| compound | space group | system | theory | remark | result | measured |
|---|---|---|---|---|---|---|
| Mn3Co6Ga2Si | I4/mmm | +0.5% biaxial strain in the (001) plane | GGA-PBEsol | - | unit cell dimension a 3.976 angstrom; unit cell dimension c 16.79 angstrom; density 8.585 g/cm^3; average nearest-neighbor distance 2.415 angstrom; shortest Ga–neighbor distance in the first coordination shell 2.440 angstrom; longest center-to-vertex distance in the Ga coordination polyhedron 2.459 angstrom | - |
| In5PAs4 | Cm | - | LAK | doubtful: it includes the strain energy of another functional's geometry | formation enthalpy -0.46 eV atom⁻¹ | - |
| Ga3P2As | No. 156 | - | GGA-PBEsol | without LO-TO splitting | maximum zone-center phonon frequency (no LO-TO splitting) 365 cm⁻¹ | - |
| Ti2S | No. 164 | - | GFN1-xTB (tight binding) | - | volume per atom 16.8 A^3/atom | Ti2S (Pnnm): volume 14.72 Å³/atom (diffraction) |
| ordered Sc0.5Ga0.5N | No. 26 | - | DFT-LDA | doubtful: it includes the strain energy of another functional's geometry | formation enthalpy -1.52 eV atom⁻¹ | - |
| KYS2 | No. 166 | uniaxial strain ε = +0.5% along [11-20] | PET-OMat-S (machine-learned potential) | - | volume per atom 26.3 A^3/atom | unstrained KYS2 (R-3m): volume 25.54 Å³/atom (293 K, diffraction) |
| Ba4Bi3 | No. 220 | under biaxial strain of +0.75% in the (111) plane | r2SCAN meta-GGA | - | unit cell dimension a 10.70 angstrom; density 6.384 g/cm^3; average nearest-neighbor distance 3.572 angstrom; shortest Ba–neighbor distance in the first coordination shell 3.571 angstrom; longest center-to-vertex distance in the Ba coordination polyhedron 4.106 angstrom; (111) out-of-plane strain -0.717 % | unstrained Ba4Bi3 (I-43d): a = 10.55 Å (single crystal, single-crystal X-ray diffraction) |
| W2Mo2S7Se | No. 156 | +2% biaxial (0001) strain at constant perpendicular cell length | PBE+D3(BJ) | doubtful: the gap is so narrow that the bands may be inverted | hole effective mass (harmonic mean over directions) 0.791 m_0 | - |
| MnS | No. 194 | - | DFT-LDA | - | formation enthalpy -0.76 eV atom⁻¹ | MnS (Fm-3m): formation enthalpy -214 kJ/mol (298 K, thermochemical tables) |
| Sb2Se3 | Pnma | - | PBEsol+D3(BJ) | doubtful: the k-points may have missed a band edge, or a crossing of bands | me* 0.50 m_0 | electron mass 2.2 m_e |
| TiTa3Co8 | No. 115 | - | PET-OMat-S (machine-learned potential) | without LO-TO splitting | maximum zone-center phonon frequency (no LO-TO splitting) 359 cm⁻¹ | - |
| AgInO2 | No. 123 | - | MACE-MPA-0 (machine-learned potential) | doubtful: it includes the strain energy of another functional's geometry | formation enthalpy -0.66 eV atom⁻¹ | - |